Benchmark for Li3BN2 (P42/mnm)

Volume. Calculations give 9.202 Å³/atom with DFT-PBEsol, 9.21 Å³/atom with DFT-HSE06, 9.45 Å³/atom with DFT-PBE, 9.14 Å³/atom with SOGGA, 8.768 Å³/atom with DFT (LDA), 9.32 Å³/atom with the RPA on the volume (on PBEsol's orbitals), 9.18 Å³/atom with r2SCAN+rVV10, 9.27 Å³/atom with DFT-r2SCAN, 9.31 Å³/atom with optB86b-vdW, 9.21 Å³/atom with r2SCANh, 9.24 Å³/atom with the RPA on the volume (on r2SCAN's orbitals) and 9.435 Å³/atom with PET-OMat-S (machine-learned potential). Measurements give 9.45 Å³/atom (diffraction).

Formation energy. Calculations give -0.943 eV/atom with optB86b-vdW, -0.836 eV/atom with DFT-PBE, -0.977 eV/atom with r2SCAN+rVV10, -0.9 eV/atom with the RPA on formation and cohesion (on PBEsol's orbitals), -0.865 eV/atom with DFT-HSE06, -0.957 eV/atom with DFT-r2SCAN and -0.959 eV/atom with r2SCANh. Experiment gives -534 kJ/mol, or -0.923 eV per atom (formation enthalpy, give or take 0.029) and -534.5 kJ/mol, or -0.9233 eV/atom (formation enthalpy, high-temperature oxide melt drop solution calorimetry).

Lattice constant a. Calculations give 4.634 Å with DFT-PBEsol and 4.626 Å with DFT-r2SCAN. Experiment gives 4.644 Å (diffraction).

Lattice constant c. Calculations give 5.142 Å with DFT-PBEsol and 5.147 Å with DFT-r2SCAN. In the lab it is 5.259 Å (diffraction).